HSE06@PBE gives GaAlPAs (space group R3m) a calculated largest spacing between adjacent energy levels near the Fermi level of 2.014 eV and a calculated occupied-unoccupied gap of 2.014 eV.
DFT-PBEsol gives a neutral In_Y center in YSc2InN4 (space group R3m, #160) (32-atom cell) a mean outward NN displacement Δr around the defect of 0.003 Å and a displacement d_max of the most displaced host atom of 0.034 Å.
Measurements on CdTe (P63mc) find a band gap of 1.47 eV (film, UV-Vis absorption). HSE06@PBE predicts that wurtzite cadmium(II) telluride(11-20) (space group P63mc, #186) (9.3 Å film) has a calculated minimum vertical band gap of 2.205 eV.
DFT (LDA) predicts that a neutral B_P center in a sheet of boron monophosphide (BP) (32-atom cell) has an electron affinity (EA) of 5.40 eV.
In experiments on RbNiCl3 (P63/mmc), the ordered moment is 1.3 μB (for Ni, extrapolated to 0 K, neutron diffraction). rVV10+U gives hexagonal perovskite rubidium nickel trichloride a max. atomic spin moment m_s of 1.645 Bohr magnetons.
DFT-PBE predicts that ScAlN2 (space group P4/mmm) has a V/N of 10.2 Å^3/atom.
DFT-PBE gives an As_P center (next to 4 In) in In3Al3P2Sb4 (space group P3m1, #156) (1 in 6) a unit cell dimension a of 4.387 Å, a c lattice constant of 21.62 Å, an avg. dopant–NN distance (4 neighbors) of 2.702 Å and a relative change in volume per atom of 0.613 %.
DFT-PBEsol gives YSc2In2N5 (space group C2/m, #12) a unit cell dimension a of 10.68 Å, a cell length b of 3.288 Å, a c lattice constant of 8.024 Å, a ρ_calc of 6.437 g cm⁻³, a mean nearest-neighbor separation of 2.263 Å and a β (conventional cell) of 118.8 deg.
r²SCAN+D3(BJ) gives a sheet of indium(II) telluride (InTe) (space group R3m, #160) (1 layer) an electron affinity (EA) of 3.69 eV.
WC gives the (11-20) surface of rhombohedral LaOF (space group R-3m) (8.0 Å film) an ionization potential (IP) of 4.65 eV.
Experiment gives PbO (P4/nmm) a volume of 19.84 Å³/atom (diffraction). r²SCAN+rVV10 gives plumbous oxide (PbO) (space group P4/nmm, #129) a V/N of 19.8 Å^3/atom.
As measured, bulk In0.5Ga0.5Sb (alloy, F-43m) has a band gap of 0.34 eV. DFT-r2SCAN predicts that ordered In0.5Ga0.5Sb(11-20) (space group P3m1, #156) (8.9 Å film) has a calculated E_gap of 1.14 eV.
DFT-PBEsol predicts that a neutral H_i center in ordered Sn0.5Si0.5C (space group P3m1, #156) (32-atom cell) has a displacement d_max of the most displaced host atom of 0.205 Å.
DFT-PBEsol predicts that ordered Si0.5Sn0.5 (space group P63/mmc, #194) has a unit cell dimension a of 3.794 Å, a c lattice constant of 7.045 Å, a ρ_calc of 5.551 g cm⁻³, a mean nearest-neighbor separation of 2.811 Å and a shortest nearest-neighbor distance of 2.811 Å.
r²SCANh gives Ta3Nb3As5P (space group Cm, #8) (remark: doubtful: it includes the strain energy of another functional's geometry) a TaNbP2–TaNbAs2 mixing energy (Cm endmembers as reference) of 5.119 meV atom⁻¹.
DFT-PBEsol gives L10 PdAu (space group P4/mmm) (remark: doubtful) an electronic density of states near the Fermi level (within about 0.4 eV) of 0.755 states/eV per atom.
SevenNet-0 (machine-learned potential) predicts that GaAlWO6 (space group P-421m) has a V/N of 10.4 Å^3/atom.
DFT (LDA) gives a neutral v_W center in W2MoCrN4 (space group P-3m1, #164) (32-atom cell) (remark: doubtful: the cells may be in different spin or electronic states, so their differences needn't come from the stated change) a total magnetic moment per cell of 0.147 Bohr magnetons.
Experiment gives GaAlO3 (alloy, R-3c) a band gap of 6.45 eV (film, XPS energy-loss onset). HSE06@PBE gives GaAlO3 (space group Cm, #8) a calculated E_gap of 4.67 eV.
DFT-PBEsol gives a neutral Mo vacancy in MoPt2Si3 (space group Pmc21) (24-atom cell) an electronic density of states near the Fermi level (within about 0.4 eV) of 0.244 states/eV per atom.
DFT-r2SCAN predicts that a (100)-oriented surface of thallium gallium ditelluride (TlGaTe2) (space group I4/mcm, #140) (12.5 Å film) has a mean nearest-neighbor separation of 2.849 Å, a distance between the top and bottom atomic planes of the slab of 11.41 Å and a shortest nearest-neighbor distance of 2.626 Å.
MACE-MPA-0+D3(BJ) (machine-learned potential) gives a sheet of CdI2-type hafnium(IV) sulfide (1 layer) a cleaving energy of 0.38 J m-2.
As measured, SiO2 (amorphous) has an ionisation energy of 9.4 eV. HSE06@PBE gives a (110)-oriented surface of stishovite (silicon(IV) oxide) (space group P42/mnm, #136) (6.0 Å film) an ionization potential (IP) of 9.51 eV.
DFT-HSE06 predicts that ordered Sc0.5In0.5N(110) (space group P4/mmm, #123) (6.9 Å film) has an ionization potential (IP) of 4.11 eV.
DFT-PBE predicts that Ca2F3Cl(11-20) (space group R3m, #160) (5.9 Å film) has an electron affinity (EA) of 1.57 eV.
DFT-r2SCAN gives a Bi_Si center in Cd2GeSiO6 (space group R3, #146) (1 in 4) a unit cell dimension a of 5.113 Å, a c lattice constant of 15.07 Å, an avg. dopant–NN distance (6 neighbors) of 2.193 Å and a relative change in volume per atom of 5.023 %.
DFT-PBEsol gives B substituting for N (next to 4 Nb and 2 Ta) in TaNb3N4 (space group Fmm2) (12.5% B) an electronic density of states near the Fermi level (within about 0.4 eV) of 0.340 states/eV per atom.
PET-OMat-S (machine-learned potential) predicts that a neutral H_i center in Hf5CN4 (space group R-3m, #166) (30-atom cell, from the pure elements) has a formation enthalpy of 1.33 eV.
PBE+D3(BJ) gives CrAlO2Cl2 (space group Pmm2) a max. atomic spin moment m_s of 2.700 Bohr magnetons.
DFT-r2SCAN predicts that Ca3Au(010) (space group Pnma, #62) (4.9 Å film) has a surface formation energy of 0.53 J m-2.
DFT-PBEsol gives the (010) surface of Hg2Zn3S4Se (space group Imm2) (7.9 Å film) an electron affinity (EA) of 4.37 eV.
DFT-PBEsol predicts that the (100) surface of α-PbO2 (space group Pbcn) (10.1 Å film) has an electron affinity (EA) of 7.55 eV.